* Mn₂SSe in P3m1, #156: BLYP (remark: not the ground state) average volume per atom 25.6 A^3/atom
* CdTe₂Zn in P3m1, #156, +0.75% biaxial strain in the (0001) plane: bond-order (force field) average volume per atom 31.0 A^3/atom
* A15 IrV₃ in Pm3̄n, #223: PET-MAD-S 1.6 (machine-learned potential) average volume per atom 13.4 A^3/atom; vs observed: volume 13.70 Å³/atom (diffraction)
* B2 TiRu in Pm-3m: SevenNet-0 (machine-learned potential) average volume per atom 14.7 A^3/atom; vs observed: volume 14.42 Å³/atom (diffraction)
* Ta3Al3C5 in P63/mmc, at 15 GPa: DFT-PBEsol average volume per atom 10.4 A^3/atom
* fluorite-type titanium(II) hydride: DFT-r2SCAN average volume per atom 7.1 A^3/atom; vs observed: volume 7.25 Å³/atom (diffraction)
* diantimony trisulfide in C2/m, #12: DFT (LDA) average volume per atom 22.9 A^3/atom; vs observed: Sb2S3 (Pnma): volume 24.37 Å³/atom (diffraction)
* CoFe₃Ni₄Pd₄ in Pmm2, #25, -1.6% biaxial strain in the (001) plane: MACE-MPA-0 (machine-learned potential) average volume per atom 12.7 A^3/atom
* O₈ScSi₂Ta in I4̄, #82: MACE-MPA-0 (machine-learned potential) average volume per atom 9.7 A^3/atom
* Ge₅Si₄Sn in R3m, #160, -2% biaxial strain in the (0001) plane: DFT-PBE average volume per atom 22.7 A^3/atom
* Pb3HfZr2O9 in P3m1, -1.5% biaxial strain in the (0001) plane: SevenNet-l3i5 (machine-learned potential) average volume per atom 14.8 A^3/atom
* CoIrRu in Imm2, #44, -1.6% uniaxial strain along [001]: DFT-PBE average volume per atom 12.9 A^3/atom
* C₂HfMo₂Nb in P3m1, #156: WC average volume per atom 13.5 A^3/atom
* magnesium scandium sulfide in Fd3̄m, #227: DFT-PBEsol average volume per atom 21.2 A^3/atom; vs observed: volume 21.43 Å³/atom (diffraction)
* AgCoF₆K₂ in Fm3̄m, #225, +0.5% biaxial strain in the (001) plane: PET-OMat-S (machine-learned potential) average volume per atom 15.5 A^3/atom
* Co₃Rh in R3̄m, #166: MACE-MPA-0 (machine-learned potential) average volume per atom 12.0 A^3/atom